First-principles data

Na3Ba4AgTe3SeF4 (10-1) (Cm); r²SCAN+rVV10; surface formation energy 0.48 J m-2
Sr9Fe5WO21 (Cm), neutral O-site vacancy; r²SCAN+U; vacancy-induced change in total magnetic moment 1.73 μB
Na3CuAl4O8 (P1); HSE06 hybrid DFT; theoretical direct band gap 3.21 eV
YInS2 (R-3m); HSE06 hybrid DFT; magnetic moment 0.00 μB/atom
BaSi4O9 (P321); HSE06 hybrid DFT; theoretical direct band gap 6.45 eV; theoretical band gap with SOC 6.45 eV
FeO (C2/c); r²SCAN+U; mean atomic volume 10.3 A^3/atom; vs measured: FeO (R-3m): volume = 10.07 Å³/atom (8 K, diffraction)
Ca3Mg5F16 (P2/c), F vacancy; the study of a defect (r²SCAN+rVV10, against HSE06's band edges); defect formation energy E_f (EF at midgap, most favorable chemical potentials) -1.53 eV
CsLa2YTe4 (01-18) (R-3m); r²SCAN+rVV10; vacuum work function 2.73 eV
BaCu2O(AsO4) (P212121); HSE06 hybrid DFT; theoretical band gap 3.12 eV
La3Si2 (P4/mbm), elements: metals; r2SCAN meta-GGA; lowest formation energy of an AB + BA antisite defect pair 2.46 eV
RhZnSb (F-43m); r²SCAN+rVV10; mean atomic volume 18.5 A^3/atom
Mn4ScN5 (C2/m); r2SCAN meta-GGA; magnetic moment 0.00 μB/atom
LaAgBiSb3O11 (P23); r2SCAN meta-GGA; incompressibility 131 GPa
Ti5Mo3 (Pmm2); r2SCAN meta-GGA; incompressibility 150 GPa
Cs4Na3CaSbTe3 (C2/m); r²SCAN+rVV10; formation enthalpy -1.18 eV per atom
CsC8Te (P-1); r²SCAN+rVV10; mean atomic volume 17.4 A^3/atom
LiCoP2O7 (P21/c); r²SCAN+U; D_calc 3.21 g/cm^3; energy relative to competing phases 52 meV per atom
ramsdellite TiO2 (Pnma); HSE06 hybrid DFT; theoretical direct band gap 4.28 eV; vs measured: TiO2 (anatase, I41/amd): smallest direct gap = 3.5 eV
Na2CdTe2 (211) (Ibam); r²SCAN+rVV10; surface formation energy 0.37 J m-2
Cu3AuZn2 (C2/m); r2SCAN meta-GGA; D_calc 10.84 g/cm^3; energy relative to competing phases 23 meV per atom; atomisation energy per atom 3.11 eV per atom; DOS at the Fermi level 0.27 per eV per atom
Sr3TeS2 (P-3m1); r²SCAN+rVV10; magnetic moment 0.00 μB/atom
Ca2MgCdS4 (P2/m); r²SCAN+rVV10; mean atomic volume 20.7 A^3/atom
GaAsO4 (110) (Pnma); r²SCAN+rVV10 (remark: about 1.0 eV more on a face of like energy); semi-local DFT ionization potential (IP) 8.15 eV; semilocal electron affinity χ = E_vac − EC 4.73 eV
Rb4Ag2H3I4F5 (P1); r²SCAN+rVV10; D_calc 4.40 g/cm^3; atomisation energy per atom 3.20 eV per atom